Calculated properties

## aluminum rhodium silicide (AlRh6Si4) [No. 187]
PET-MAD-S 1.6 (machine-learned potential) results
lowest zone-centre optic mode frequency (negative when imaginary): 36.12 1/cm

## ordered Cs1.5Rb0.5AgBi [No. 6]
DFT-HSE06 results
lowest zone-centre optic mode frequency (negative when imaginary): 30.60 1/cm

## lithium cadmium chloride (LiCdCl3) [No. 221]
WC results
orientationally averaged effective hole mass (harmonic average): 0.539 m_e

## GaBAsSb [No. 25]
DFT-PBEsol results
density of states N(E) averaged over approximately E_F ± 0.2 eV: 0.064 states/eV per atom
isotropic shear modulus μ (Hill approximation): 50.54 GPa
Young's modulus (Voigt–Reuss–Hill average): 125.5 GPa
Poisson's ratio ν_H in the Hill approximation: 0.241
empirical Vickers hardness estimate: 7.631 GPa
longitudinal sound speed in the polycrystalline material: 5.103 km/s

## AgAlO2 [P63/mmc]
DFT-r2SCAN results
density ρ: 6.298 g/cm³
average nearest-neighbour interatomic distance: 1.965 Å
lattice parameter along the a axis: 2.879 Å
unit-cell parameter c: 12.25 Å
shortest Ag–X distance (X any atom): 2.110 Å
lab value: a = 2.896, c = 12.219 Å (2H, single crystal, X-ray diffraction)

## Mo-Cu compound Mo3Cu [No. 10]
DFT-r2SCAN results
formation energy from the elements: 0.2 eV/atom

## HfGe3O8 [No. 10], lattice fixed to that of HfTi3O8
GAM results
theoretical energy band gap: 0.8 eV

## RuPt [P4/mmm]
DFT-r2SCAN results
bulk modulus B: 307 GPa

## lithium strontium lanthanum selenide (LiSr2LaSe4) [No. 10]
DFT-PBEsol results
remark: without LO-TO splitting
top zone-centre optical mode: 205 1/cm

## Sc-Nb-Pt-Ni compound Sc2NbPt6Ni3 [No. 12]
DFT-HSE06 results
theoretical energy band gap: 0.0 eV

## fergusonite TaLuO4 [No. 15], -1.5% uniaxial deformation along [001]
PET-MAD-S 1.6 (machine-learned potential) results
mean atomic volume: 12 Å^3/atom
lab value: unstrained TaLuO4 (P2/c): volume = 11.92 Å³/atom (diffraction)

## Ca2P2O7 [No. 12]
DD-RSH-CAM results
theoretical energy band gap: 9.7 eV
lab value: Ca2P2O7 (phase not stated): optical gap = 8.3 eV

## Au-Cu-Ag-In compound Au2Cu3AgIn2 [No. 21]
DFT-r2SCAN results
remark: doubtful
density of states N(E) averaged over approximately E_F ± 0.2 eV: 0.307 states/eV per atom

## CdHg2SnTe4 [I-4]
MACE-MPA-0 (machine-learned potential) results
formation energy from the elements: -0.2 eV/atom

## CaGeO [No. 129], lattice fixed to that of CaGeN
WC results
density of states N(E) averaged over approximately E_F ± 0.2 eV: 0.270 states/eV per atom

## Ta-Ni compound Ta5Ni [No. 12]
WC results
density of states N(E) averaged over approximately E_F ± 0.2 eV: 0.901 states/eV per atom